When a neutral vacancy on the gallium sublattice (site 3 of 6) in Ga8N7P in Cm, #8 (32-atom host supercell) is calculated with GGA-PBEsol (remark: doubtful), the net spin moment of the cell is 0.101 μB and the largest spin moment on one atom is 0.009 μB.
We ran HSE06 hybrid DFT on substitutional arsenic on the sulfur site in Ag2HgSnS2Te2 in C2, #5 (1 out of 8) (remark: doubtful: it includes the strain energy of another functional's geometry) and found that its substitution energy is 1.28 eV.
We ran TPSSh on Zn substituting for Hg (4-fold site) in Cs2H2Hg3OI8 in P1 (1 in 6) and found that its theoretical widest gap near the Fermi level is 2.608 eV and its theoretical gap between filled and empty levels is 2.608 eV.
When the (11-20) SrIn2SnO6 surface in R-3, #148 (11.1 Å thick) is calculated with GGA-PBEsol, the ionization potential is 6.58 eV.
When Zr3V3C in Fd-3m, #227 is calculated with GGA-PBEsol, the formation energy is -0.23 eV per atom.
We ran GGA-PBEsol on Si substituting for O (site 3 of 3) in Ba5Ta4O15 in P-3m1 (1 in 15) (remark: doubtful: the moment doesn't fit the electron count, so bands are partly filled on this k-mesh) and found that its theoretical widest gap near the Fermi level is 0.798 eV and its theoretical gap between filled and empty levels is 0.000 eV. Experiment gives undoped Ba5Ta4O15 (P-3m1) a band gap of 3.98 eV (powder, UV-vis diffuse reflectance).
We ran GGA-PBEsol on a (110)-oriented slab of NbPt4Pd2 (roughly 11 angstroms thick, using the ordered phase's crystallographic axes, outermost palladium atoms replaced by gold) and found that its work function is 5.28 eV.
We ran r2SCAN meta-GGA on substitutional selenium on the oxygen site (5-fold site) in 6H hexagonal perovskite Ba3SrTa2O9 (1 out of 18) and found that its theoretical widest gap near the Fermi level is 2.645 eV and its theoretical gap between filled and empty levels is 2.645 eV.